Task: estimate the rev-vdW-DF2 result for Ge2SSe3 [Pm, no. 6].
Answer: mean atomic volume 22.1 A^3/atom

Task: estimate the r2SCAN result for SrCrS2 [P4/nmm].
Answer: mean atomic volume 22.9 A^3/atom

Task: estimate the MACE-MPA-0 (machine-learned potential) result for Fe2Co3Ga [P-3m1].
Answer: mean atomic volume 11.8 A^3/atom

Task: estimate the HSE06 result for NaCaLuH6 [P-6].
Answer: mean atomic volume 10.9 A^3/atom

Q: What does r2SCAN give for MgB4 [Pnma, no. 62] (-1.2% equibiaxial strain in (100))?
A: The mean atomic volume is 8.7 A^3/atom.
Experiment gives unstrained MgB4 (Pnma) a volume of 9.04 Å³/atom (diffraction).

Task: estimate the HSE06 result for SrPbZr3O8 [Cm, no. 8].
Answer: mean atomic volume 15.6 A^3/atom

Q: What does PET-OMat-S (machine-learned potential) give for YFeIn [C2/m]?
A: The mean atomic volume is 21.4 A^3/atom.

Task: estimate the r2SCAN result for Ba3SnTe3S [Cm, no. 8].
Answer: mean atomic volume 39.0 A^3/atom

Task: estimate the PET-OMAD-S (machine-learned potential) result for Y7In2Se3 [C2/m, no. 12].
Answer: mean atomic volume 26.3 A^3/atom

Q: What does r2SCAN give for Lu3AlO6 [R3, no. 146] (at 9 GPa)?
A: The mean atomic volume is 11.5 A^3/atom.

Task: estimate the optPBE-vdW result for Ge9Sn [I-4] (-1.6% biaxial strain in the (001) plane).
Answer: mean atomic volume 24.7 A^3/atom

Task: estimate the PBEsol result for Ru3ZnSi2 [P4/mmm, no. 123] (at 12 GPa).
Answer: mean atomic volume 12.1 A^3/atom

Task: estimate the MACE-MPA-0 (machine-learned potential) result for MnFe3 [Fm-3m, no. 225].
Answer: mean atomic volume 11.3 A^3/atom

Task: estimate the PBEsol result for La6GaPb2 [Amm2, no. 38] (remark: doubtful: it relaxed to a cell whose proportions differ from the given one's by over 8%).
Answer: mean atomic volume 31.2 A^3/atom

Q: What does PBEsol give for KSnAs [P63mc, no. 186] (-1% equibiaxial strain in (10-10))?
A: The mean atomic volume is 30.5 A^3/atom.
In the lab, unstrained KSnAs (P63mc) shows a volume of 31.13 Å³/atom (diffraction).

Q: What does PET-OMat-S (machine-learned potential) give for ZnAg2Mn2O6 [R-3, no. 148]?
A: The mean atomic volume is 12.1 A^3/atom.

Task: estimate the AM05 result for AgScInAl [Pmmm, no. 47].
Answer: mean atomic volume 18.8 A^3/atom

Q: What does PBEsol give for InAl3BSb5 [R3m, no. 160]?
A: The mean atomic volume is 28.1 A^3/atom.

Task: estimate the HSE06 result for SrCu2O2 [I41/amd, no. 141] (-2% equibiaxial strain in (100)).
Answer: mean atomic volume 14.6 A^3/atom

Task: estimate the PBEsol result for MoWPt4 [C2/m, no. 12] (+1.6% equibiaxial strain in (100)).
Answer: mean atomic volume 15.2 A^3/atom

Task: estimate the PBEsol result for TaNbMn [Imma] (spins alternating (110) planes).
Answer: mean atomic volume 15.4 A^3/atom

Q: What does r²SCAN+rVV10 give for SrMnBi2 [I-4m2]?
A: The mean atomic volume is 29.8 A^3/atom.
Experimentally, SrMnBi2 (I4/mmm) has a volume of 30.32 Å³/atom (diffraction).

Q: What does PBEsol give for FePtPdNi5 [P4/mmm, no. 123]?
A: The mean atomic volume is 11.7 A^3/atom.

Task: estimate the SOGGA result for MnGa2Al6 [P-6, no. 174].
Answer: mean atomic volume 15.5 A^3/atom